Calculated properties

monoclinic NbRb₂O₃F [No. 8] was studied in r²SCAN, where its formation energy per atom equals -2.78 eV/atom.

Within LDA, rhombohedral AlLi₃ICl₅ [No. 146] is found to have a TD-DFT optical penetration depth δ_p at λ = 30.4 nm of 447.4 nm, a TD-DFT optical penetration depth δ_p at λ = 58.4 nm of 17.4 nm, a TD-DFT reflectivity R at λ = 30.4 nm of 0.16 %, a TD-DFT reflectivity R at λ = 58.4 nm of 4.8 % and an attenuation length at λ = 30.4 nm normalized to its value at λ = 58.4 nm of 25.7.

trigonal AcLiSbH [No. 156] was studied in r²SCAN, where its crystal density equals 6.97 g cm⁻³, its formation energy ΔE_cp relative to the most competing phases equals -79 meV per atom and its cohesive energy equals 3.57 eV/atom.

Within HSE06, tetragonal lead-tin yellow type I [No. 135] is found to have a calculated minimum vertical gap between the valence and conduction bands of 3.31 eV.

Within LDA, trigonal rhodium iridium boride RhIr₃B [No. 156] (compare: mixture) is found to have a volume V calculated within the local density approximation (LDA) of 12.30 Å³ per atom and an energy of formation ΔE_f (DFT-LDA) of -0.103 eV/atom.

Within r²SCAN, tetragonal BaSiN₂ [No. 92] is found to have a volume of 14.7 Å³ per atom. As measured, BaSiN2 (Cmce) has a volume of 15.09 Å³/atom (150 K, diffraction).

Zr2ZnN [Cmcm] was studied in linear response in PBEsol, where its total EPC strength equals 0.67.

Within r²SCAN, LiBeB2N3 [Cm] is found to have a formation energy per atom of -1.20 eV/atom.